Simulation summary

Formula, Symmetry, Theory, Volume [Å³/atom], observed
Ta4CdC2P, Amm2, r²SCAN, 15, -
Ga2Pt2ScCa, "P-3m1, trigonal", PET-OMAD-S (machine-learned potential), 19, -
SnGeSi4, "I-4m2, tetragonal", r²SCAN, 23, -
ordered Cd0.5Zn0.5GeAs2, "I-4, tetragonal", r²SCAN, 24, -
Sr3Al2Ge2, Immm, r²SCAN, 28, -
Cd4Pd2Ni, "I4/mmm, tetragonal", PBEsol, 17, -
Ni4Co4FeMn, "Pmm2, orthorhombic", SevenNet-0 (machine-learned potential), 11, -
CsCuAs, C2/m, PBEsol, 30, -
Sn8PtPd5, "P2/m, monoclinic", MACE-MPA-0 (machine-learned potential), 22, -
Fr2HCl, "R-3m, rhombohedral", PET-MAD-S 1.6 (machine-learned potential), 38, -
AgAlTe2, I-42d, PBEsol, 30, volume = 29.31 Å³/atom (diffraction)
TaHfSeS3, "Pm, monoclinic", rVV10, 22, -
ordered Ag2Zn0.5Cd0.5AlTe4, "C2, monoclinic", MACE-MPA-0 (machine-learned potential), 33, -
Na2LiCa6N3Se3, C2/m, r²SCAN, 20, -
WRb2ClI5, "I4mm, tetragonal", PBEsol, 37, -
Ga3Mg, "Pm-3m, cubic", PET-OMAD-S (machine-learned potential), 18, -
In4AlN5, I-4m2, r²SCAN, 14, -
Pd4Pt4Si, Cm, r²SCAN, 15, -
Mn2NbZr, "P4/mmm, tetragonal", PBEsol, 15, -
ordered FrZn0.5Cd0.5As, "Amm2, orthorhombic", LC-ωPBE, 33, -
ordered Sr0.5Ca1.5Au3Ag, "F222, orthorhombic", PBEsol, 23, -
InAgMgS3, "Cm, monoclinic", LDA, 23, -
ordered AgAlTe0.5Se1.5, "Fmm2, orthorhombic", r²SCAN, 26, -
Sr4Hf4O11, Pmm2, SevenNet-0 (machine-learned potential), 15, -